{"compound": "PH2F3", "space_group": "Cmcm, No. 63", "system": "at p = 1.5 GPa", "method": "rVV10", "remark": "without LO-TO splitting", "highest zone-center phonon [cm-1]": 2601}
{"compound": "Rb3BAs2", "space_group": "C2/c, No. 15", "method": "PBEsol0", "volume [Å³/atom]": 33.6, "experiment": "volume = 34.62 Å³/atom (diffraction)"}
{"compound": "CsCl-type RuV", "system": "+3% (110) biaxial strain", "method": "LDA", "density of states within about 0.2 eV of the Fermi level [states/eV per atom]": 1.813, "mean Fermi velocity [10⁵ m/s]": 2.760, "energy relative to the unstrained cell [meV/atom]": 28.32, "mean in-plane stress, positive in tension [GPa]": 10.62}
{"compound": "Zn2SSe", "space_group": "P-4m2", "method": "PBEsol+U", "energy relative to the R3m structure [meV/atom]": -2.64}
{"compound": "Ni2PtPdGeSi", "space_group": "P4mm, No. 99", "method": "r²SCAN+rVV10", "formation energy [eV/atom]": -0.55}
{"compound": "AlB2-type HfB2", "space_group": "P6/mmm, No. 191", "system": "+0.75% (10-10) biaxial strain", "method": "OFR2", "density of states within about 0.2 eV of the Fermi level [states/eV per atom]": 0.095, "energy relative to the unstrained cell [meV/atom]": 1.936, "mean in-plane stress, positive in tension [GPa]": 4.549}
{"compound": "MoNi3", "space_group": "Pmmm", "method": "OFR2", "density of states within about 0.2 eV of the Fermi level [states/eV per atom]": 1.037, "mean Fermi velocity [10⁵ m/s]": 2.923, "energy relative to the I4/mmm structure [meV/atom]": 63.34}
{"compound": "FeNb5", "space_group": "P4/mmm, No. 123", "method": "HSEsol", "volume [Å³/atom]": 16.6}
{"compound": "Zr2PdNiZn2In2", "space_group": "P-4m2", "method": "HSE", "density of states within about 0.2 eV of the Fermi level [states/eV per atom]": 0.294}
{"compound": "GeO2", "space_group": "I4_1/amd, No. 141", "method": "AM05", "remark": "without LO-TO splitting", "highest zone-center phonon [cm-1]": 794, "experiment": "GeO2 (rutile-type, P42/mnm): highest zone-centre phonon = 873 cm⁻¹ (300 K, micro-Raman spectroscopy)"}
{"compound": "Li2ZnSiS2Te2", "space_group": "C2", "method": "B3LYP", "computed band gap [eV]": 2.86}
{"compound": "PtSSe", "space_group": "C2/m, No. 12", "system": "biaxially strained by +2.4% in the (100) plane, cell otherwise fixed", "method": "PET-OMat-S+D3(BJ) (machine-learned potential)", "energy relative to the unstrained cell [meV/atom]": 14.52, "mean in-plane stress, positive in tension [GPa]": 4.428}
{"compound": "chalcopyrite CuBS2", "system": "+0.75% (100) biaxial strain", "method": "r²SCAN-L", "computed band gap [eV]": 1.96, "experiment": "CuBS2 (I-42d): optical gap = 3.61 eV (at an unstated temperature, by diffuse reflectance, on a powder)"}
{"compound": "Zn4SSeTe2", "space_group": "P3m1", "method": "PET-MAD-S 1.6 (machine-learned potential)", "remark": "without LO-TO splitting", "highest zone-center phonon [cm-1]": 302}
{"compound": "BiGa3SeTe5", "space_group": "Cm, No. 8", "system": "same cell size and shape as BiSb3SeTe5", "method": "r²SCAN+rVV10", "mean distance to the nearest neighbour [Å]": 2.668, "mean distance from the Ga site to its 6 nearest neighbours [Å]": 2.995}
{"compound": "YCd2AsO6", "space_group": "R3, No. 146", "method": "GGA-PBEsol", "elastic constant C13 [GPa]": 111.2, "elastic constant C33 [GPa]": 174.7, "elastic constant C44 [GPa]": 77.52, "Poisson's ratio (Hill average)": 0.304, "longitudinal speed of sound in a polycrystal [km/s]": 6.156, "transverse speed of sound in a polycrystal [km/s]": 3.268}